* Pd$_{5}$InP (palladium indium phosphide) in P4/mmm, No. 123: r2SCAN density ρ 10.37 g/cc, ⟨d$_{NN}$⟩ 2.527 Å, lattice parameter a 3.949 Å, cell parameter along the c axis 6.959 Å, mean first-shell distance at the Pd site 2.674 Å; vs experiment: a = 3.928, c = 6.917 Å (tetragonal)
* Ag$_{2}$Ni$_{2}$AsP in P4mm, No. 99, keeping the Rh$_{2}$Ni$_{2}$AsP lattice: MS-PBEl electronic DOS in a window of about ±0.2 eV centered on the Fermi energy 0.607 states/eV per atom
* Mg-Ir-Sn compound MgIr$_{2}$Sn$_{2}$ in P$\bar{3}$m1, No. 164: PBEsol formation energy per atom -0.31 eV/atom
* NaLuPo$_{2}$ in R$\bar{3}$m, No. 166: r2SCAN lattice parameter a 4.454 Å, cell parameter along the c axis 23.09 Å, density ρ 7.733 g/cc, ⟨d$_{NN}$⟩ 3.170 Å, smallest first-neighbour distance of lutetium 3.125 Å, longest Lu bond length in the first coordination shell 3.125 Å
* SrLaIr in P3m1: HSE06 calculated electronic band gap 0.00 eV
* HfIrPtAu in Pmmm: optB88-vdW cell volume per atom 16.7 Å^3/atom
* Cs$_{2}$PbCl$_{2}$At$_{2}$ in I4/mmm, No. 139: PBEsol formation energy per atom -1.44 eV/atom
* CsGaSbH in P3m1, No. 156: r2SCAN+D4 cell volume per atom 28.2 Å^3/atom
* silicon phosphide in P$\bar{3}$m1, No. 164, (0001)-plane biaxial strain: -2%: revM06 calculated electronic band gap 2.33 eV; vs experiment: unstrained SiP (Cmc21): band gap 1.71 eV
* Pt3Au2 in P-3m1: HISS (remark: without LO-TO splitting) maximum zone-center phonon frequency (no LO-TO splitting) 156 cm^-1
* Ag-Cu-Au-Ga compound Ag$_{2}$CuAuGa$_{8}$ in I4/mmm, No. 139: HSE12s cell volume per atom 18.7 Å^3/atom
* Ag-Cu compound Ag$_{5}$Cu$_{3}$ in P4/mmm, No. 123: HSE06 bulk modulus K 96 GPa